Simulation summary

compound, symmetry, system, method, remark, result, experimental value
Cr3Pt, "Pm-3n, no. 223", "double counting: fixed, bands: r2scan, kelvin: 600", r²SCAN+DMFT at 600 K with a fixed double counting, -, "magnetic ions' share of the states at the poorer edge of the gap by DMFT, taken as 0 if there is no gap or a wide band sets it 0.00 %", -
NiAl3SiN5, "P21, no. 4", -, r²SCAN, -, largest atomic moment 1.43 μB; magnetisation 0.00 T; lead of parallel spins over the best other order -32 meV per magnetic atom, -
Ni3Ga3Sn4, "Im-3m, no. 229", -, r²SCAN, -, formation energy -0.02 eV per atom, -
Ta2SbO7, "R-3, no. 148", -, r²SCAN+rVV10, -, volume 13.0 Å³ per atom, -
Sc2Ge, "P4/nmm, no. 129", -, r²SCAN, the magnetic order is undecided, largest atomic moment 0.06 μB; magnetisation 0.02 T; size of the spin polarisation at Fermi level 12 %; lead of parallel spins over the best other order 1 meV per magnetic atom, -
Be4P2S, I-4m2, (102) surface, r²SCAN+rVV10, may be polar, surface energy 1.04 J/m², -
MnNbN, "P4/nmm, no. 129", -, r²SCAN, -, calculated band gap 0.00 eV, -
Sc2Te3, "R-3c, no. 167", (0001) surface plane, r²SCAN, -, surface energy 0.04 J/m², -
Li2SrIn2Ge2, "R-3m, no. 166", (10-17) surface plane, r²SCAN, -, work function 3.95 eV, -
Ni7Mn8O24, "P-3, no. 147", -, HSE, -, volume 9.4 Å³ per atom, -
Ag11Au5Te8, "C2, no. 5", -, r²SCAN+rVV10, -, formation energy -0.06 eV per atom, -
Nb3As4, "C2/m, no. 12", -, "the learned potential PET-MAD, at its own relaxed structure and not DFT's", -, "volume in a learned potential, at its own relaxed structure 19.73 Å³ per atom; formation energy in a learned potential, at its own relaxed structures -0.602 eV per atom; energy above rivals in a learned potential, at its own relaxed structures 115 meV per atom", -
In4AlP5, "I-4, no. 82", -, r²SCAN, -, shear modulus 37 GPa; Young's modulus 96 GPa, -
Fe3Ge, Pm-3m, (110) surface, r²SCAN+rVV10, -, work function 4.10 eV, -
Lu2MoO5, "P4/m, no. 83", -, r²SCAN, -, volume 12.6 Å³ per atom, -
ScTi2Mn, "I4/mmm, no. 139", -, r²SCAN, -, largest atomic moment 3.80 μB; magnetisation 0.01 T; size of the spin polarisation at Fermi level 0.00 %, -
GeTcO4, "I41md, no. 109", (1 0 0) surface plane, r²SCAN, -, surface energy 1.20 J/m², -
HB3O5, P21, -, r²SCAN, -, shear modulus 139 GPa; Young's modulus 325 GPa, -
RbKAgO(NO3), "Pca21, no. 29", -, r²SCAN, -, volume 17.8 Å³ per atom, -
Fe3GaAl, "R-3m, no. 166", (10-11) surface plane, r²SCAN, -, work function 4.35 eV, -
TlGaSe2, "P41212, no. 92", -, r²SCAN+rVV10, -, volume 27.7 Å³ per atom, TlGaSe2 (I4/mcm): volume = 26.01 Å³/atom (diffraction)
Cs7KTl4Mn4Br12Cl12, "Cm, no. 8", -, HSE, -, mean altermagnetic splitting in HSE06 0.079 eV, -
YAlAs2, P3m1, -, r²SCAN+rVV10, -, density 4.54 g/cm³; energy above competing phases 266 meV/atom; cohesive energy 4.51 eV/atom, -
Nd2Se3, Pnma, no spin, r²SCAN, -, formation energy -2.21 eV per atom, Nd2Se3 (I-43d): formation enthalpy = -225 kcal/mol (298 K)
Bi2S3, P21/m, no spin, r²SCAN+rVV10, -, volume 25.9 Å³ per atom, Bi2S3 (Pnma): volume = 25.35 Å³/atom (diffraction)
LiMnFeO3, "Cm, no. 8", -, r²SCAN+U, -, density 3.93 g/cm³, -
NiNbF8, "P-1, no. 2", -, r²SCAN+U+rVV10, -, density 3.98 g/cm³; energy above competing phases 17 meV/atom, -
Sr3ScInSb4, "Cc, no. 9", -, r²SCAN, -, magnetic moment 0.00 μB per atom, -
LuRu2Sn, "Fm-3m, no. 225", -, r²SCAN, -, volume 17.1 Å³ per atom, -
BiGeSe4, "P2/c, no. 13", -, r²SCAN+rVV10, -, volume 28.5 Å³ per atom, -
Ta3O, "R-3c, no. 167", (01-15) surface plane, r²SCAN, -, surface energy 2.06 J/m², -
InNbO3, "P21/c, no. 14", -, r²SCAN, -, density 5.74 g/cm³; energy above competing phases 32 meV/atom; cohesive energy 5.79 eV/atom, -